Task: estimate the PBE result for Ga2AlPAs2 (P3m1) (remark: doubtful).
Answer: ⟨ε∞⟩ 11.52

Q: What does LDA give for GaP?
A: The ⟨ε∞⟩ is 10.89, the n∞ (orientational average) is 3.300 and the optical anisotropy Δn (ne − no) is 0.000.
Experimentally, it has an electronic permittivity of 9.075 (single crystal) and a refractive index of 3.2 (sphalerite).

Task: estimate the PBE result for AlN.
Answer: ⟨ε∞⟩ 4.543, n∞ (orientational average) 2.131 and optical anisotropy Δn (ne − no) 0.051
As measured, it has an electronic permittivity of 4.6 and a refractive index of 2.1 (wurtzite, at 555 nm, 300 K).

Task: estimate the PBEsol result for Zn4S2SeTe (Pmm2) (-2% biaxial strain in the (010) plane) (remark: doubtful).
Answer: ⟨ε∞⟩ 7.336 and n∞ (orientational average) 2.708

Q: What does PBEsol give for ordered AlAs₀.₅Sb₀.₅ (P-4m2) (remark: doubtful)?
A: The ⟨ε∞⟩ is 11.30 and the n∞ (orientational average) is 3.362.

Q: What does LDA give for B1 RbF?
A: The ⟨ε∞⟩ is 2.232, the n∞ (orientational average) is 1.494 and the optical anisotropy Δn (ne − no) is 0.000.
Experiment gives RbF (Fm-3m) an electronic permittivity of 1.96 and a refractive index of 1.398 (cubic, at 589 nm, 298 K).

Q: What does PBEsol give for Y₂CdS₄ thiospinel (ε_biax = +3% in the (001) plane) (remark: doubtful)?
A: The ⟨ε∞⟩ is 6.466 and the n∞ (orientational average) is 2.543.

Q: What does LDA give for PbZnSSe (R3m)?
A: The ⟨ε∞⟩ is 9.310 and the n∞ (orientational average) is 3.051.

Q: What does PBEsol give for Ga5P3As2 (Imm2) (remark: doubtful)?
A: The ⟨ε∞⟩ is 11.70 and the n∞ (orientational average) is 3.420.

Q: What does r2SCAN give for ZrSi₅N₈ (I-4)?
A: The ⟨ε∞⟩ is 5.053.

Q: What does PBE give for Cd3ZnSe4 (P-43m) (on the lattice of Cd3ZnS4) (remark: doubtful)?
A: The ⟨ε∞⟩ is 7.579 and the n∞ (orientational average) is 2.753.

Q: What does PBE+D3(BJ) give for WMoSe₂Te₂ (P3m1) (ε_biax = +2.25% in the (0001) plane) (remark: doubtful)?
A: The ⟨ε∞⟩ is 15.98 and the n∞ (orientational average) is 3.998.

Q: What does PBE give for wurtzite AlSb (remark: doubtful)?
A: The ⟨ε∞⟩ is 11.65.
As measured, AlSb (F-43m) has an electronic permittivity of 10.2 (optical dielectric constant).

Task: estimate the r2SCAN result for delafossite CuAlO2 (R-3m).
Answer: ⟨ε∞⟩ 5.229, n∞ (orientational average) 2.287 and optical anisotropy Δn (ne − no) -0.358
When it is measured, the electronic permittivity is 3.6 (single crystal, along c, refractive index from interference fringes).

Q: What does PBEsol+D3(BJ) give for Ge₃N₄ (P31c) (ε_biax = +1% in the (0001) plane)?
A: The ⟨ε∞⟩ is 5.020.

Task: estimate the PBE result for w-BN (P63mc) (+3% uniaxial strain along [11-20]).
Answer: ⟨ε∞⟩ 4.630
In the lab, unstrained BN (F-43m) shows an electronic permittivity of 4.5.